r2SCAN+rVV10 run on PbCu2HgTe2S2 in C2 finished: magnetic moment per atom = 0.00 μ_B/atom
Boltzmann equation in r2SCAN run on Cu₂BS₃ in Cmc2₁ finished: ratio of coherence conductivity κc to total lattice thermal conductivity κL at 300 K (BTE with the r2SCAN functional) = 2.27 %, mean phonon Γ/ω at 300 K (r2SCAN BTE) = 1.82 %
PBEsol+U+V (U and V by linear response) run on double perovskite strontium copper tellurate, element: Cu finished: maximum local magnetic moment (PBEsol+U+V) = 0.75 Bohr magnetons
r2SCAN with independent particles and HSE06's gap, where absorption reaches 1 per μm run on ZnAlSbTe in Pmm2 (remark: by direct transitions alone, 0.49 eV above the indirect gap) finished: optical absorption edge taken at α = 1 μm⁻¹ = 1.80 eV
strained cells' levels (r2SCAN, without spin-orbit coupling) run on Si₃As₄ in P4̄3m finished: hole deformation potential = 1.3 eV
r²SCAN run on Mg2ZnTe3 in Cc, (010) surface finished: ionization energy = 5.95 eV
r²SCAN run on CsCuMgS2 in I-4m2 finished: shear elastic modulus = 22 GPa, modulus of elasticity in tension = 54 GPa
r2SCAN+rVV10 run on cubic spinel zinc indate finished: compression modulus = 161 GPa
Eliashberg theory (on r2SCAN's linear response, with PBEsol's spin-orbit correction) run on Hf₃GaC₂ in P6₃/mmc finished: γ (r2SCAN, with SOC correction if any) = 3.60 mJ/(mol K²), anisotropic Eliashberg Tc with the r2SCAN functional (incl. SOC correction, if any) = 0.5 K, electron-phonon interaction constant λ = 0.31, isotropic Eliashberg Tc = 0.0 K, λ⟨ω²⟩ (r2SCAN, with any SOC correction) = 244 meV², logarithmic average phonon frequency ω_log in r2SCAN, including any spin-orbit correction = 14.3 meV
r2SCAN+rVV10 run on Ba₂RhAu in Amm2 finished: ωp,a = 2.20 eV, ħω_p,b = 1.34 eV, intraband plasma frequency for c-axis polarisation = 1.42 eV, max. eigenvalue of the ωp tensor = 2.20 eV
r²SCAN run on SrAg2GeS4 in I-42m finished: crystallographic density Dx = 4.64 g/cm3, E_coh per atom = 3.78 eV atom⁻¹; vs experiment: density = 4.688 g/cm³ (tetragonal, calculated from X-ray cell)
DD-RSH-CAM with spin-orbit coupling run on CuBeGaSe₃ in Cm finished: offset of the lowest direct gap above the band gap calculated with DD-RSH-CAM = 0.00 eV
an optimally tuned hybrid (PBE-based) run on Al₅As₃Se₃ in Pmm2 finished: tuned short-range exact-exchange admixture = 40.4 %, Wannier function spread (tuning orbital) = 2.26 Å²
HSE06 run on NaSi2N3 in Cmc21 finished: computed smallest valence-to-conduction band separation at the same k-point = 5.84 eV, crystallographic density Dx = 3.19 g/cm3, signed distance to the hull of all other phases (positive above) = -126 meV atom⁻¹
r2SCAN0 run on Y₃Cu₃Sb₄ in I4̄3d finished: formation energy = -0.94 eV atom⁻¹
r²SCAN run on B1 yttrium mononitride finished: LTC in the direction of easiest heat flow at 300 K from the phonon Boltzmann equation at the r2SCAN level = 21.26 W m⁻¹ K⁻¹, fraction of bulk lattice thermal conductivity retained at a grain size of 50 nm at 300 K (r2SCAN) = 52.4 %
r²SCAN run on alpha″-Fe₈N finished: shear elastic modulus = 83 GPa, modulus of elasticity in tension = 217 GPa
r²SCAN run on SrZnGe₂ in Cmcm finished: r2SCAN pairing gap variation over the Fermi surface, with spin-orbit correction if any = 55 %, London magnetic penetration depth of the defect-free crystal (r2SCAN plus any SOC correction) = 55 nm, r2SCAN superconducting coherence length in the clean limit, including any spin-orbit correction = 362 nm, λ⟨ω²⟩ (r2SCAN, with any SOC correction) = 105 meV², logarithmic average phonon frequency ω_log in r2SCAN, including any spin-orbit correction = 8.7 meV, thermodynamic critical field μ₀H_c(T = 0 K) = 13 mT
r2SCAN+rVV10 run on Bi₃VO₇ in P1̄ finished: formation energy = -1.80 eV atom⁻¹
r2SCAN+rVV10 run on La₄GeTe₃ in Cmmm finished: mean atomic volume = 33.2 Å^3/atom
r2SCAN+rVV10 run on SrCaMg in P4/nmm finished: compression modulus = 19 GPa
HSE06 run on Rb₂TeO₃ (rubidium tellurite) in C2/m finished: computed smallest valence-to-conduction band separation at the same k-point = 4.97 eV, bandgap calculated with spin–orbit coupling (SOC) = 4.83 eV, crystallographic density Dx = 3.98 g/cm3, signed distance to the hull of all other phases (positive above) = 10 meV atom⁻¹
HSE06 run on wurtzite ZnS in P63mc finished: mean atomic volume = 20.0 Å^3/atom; vs experiment: volume = 19.81 Å³/atom (diffraction)
linear response in LDA run on HfNi₃Ge₂ in C2/m finished: largest Stoner product = 0.59